Calculated properties

crystal & space group & system & experiment & method & remark & result \\
\hline
LiTcF$_6$ & Fm-3m & - & - & AM05 & without LO-TO splitting & highest-frequency Γ mode without LO–TO splitting 678 cm⁻¹ \\
BaAl$_2$Te$_4$ & I422 & - & BaAl2Te4 (P4/nbm): volume 34.77 Å³/atom (diffraction) & r²SCAN & - & atomic volume 36 A^3/atom \\
TlAl$_3$P$_4$ & P3m1 & - & - & HSE06 & - & calculated lowest direct band-gap energy E$_{dir}$ 1.788 eV; hole effective mass (harmonic mean over directions) 0.311 m_0; Hill shear modulus 43.58 GPa; aggregate Young's modulus Y (VRH) 111.0 GPa; c$_{11}$ 144.0 GPa; c$_{12}$ 55.68 GPa \\
Y$_3$Sc$_2$Al$_2$N$_7$ & R-3m & - & - & PET-MAD-S 1.6 (machine-learned potential) & without LO-TO splitting & highest-frequency Γ mode without LO–TO splitting 687 cm⁻¹ \\
Pt$_6$MgAl & Fm-3m & - & - & r²SCAN & - & atomic volume 15 A^3/atom \\
ordered Hf$_{0.5}$Zr$_{0.5}$B$_2$ & P6/mmm & - & - & mBEEF & - & ΔH$_f$ -1.0 eV atom⁻¹ \\
Ga$_4$N$_3$P & I-42m & - & - & HSE12 & - & calculated E$_{gap}$ 2.1 eV \\
MgYAu$_2$Cd$_2$ & P-3m1 & (0001) biaxial strain, ε = +1.5% & - & HSE06 & - & calculated E$_{gap}$ 0.0 eV \\
ordered Sn$_{0.3}$Si$_{0.7}$ & I-4m2 & - & - & r2SCAN+rVV10 & - & atomic volume 24 A^3/atom \\
stannite copper cadmium tin sulfide & - & under uniaxial strain of -1.2% in the [001] direction & unstrained Cu2CdSnS4 (stannite, I-42m): band gap 1.29 eV (direct) & HSE06 & - & calculated lowest direct band-gap energy E$_{dir}$ 1.163 eV; strain-induced change in total energy 0.414 meV/atom; uniaxial stress (tension positive) -0.507 GPa \\
ZnAsI & Cmcm & - & - & r2SCAN+D3(BJ) & - & lowest zone-centre optic mode frequency (negative when imaginary) 30.25 cm⁻¹ \\
orthorhombic indium monosulfide & - & - & volume 23.29 Å³/atom (diffraction) & LDA & - & atomic volume 22 A^3/atom \\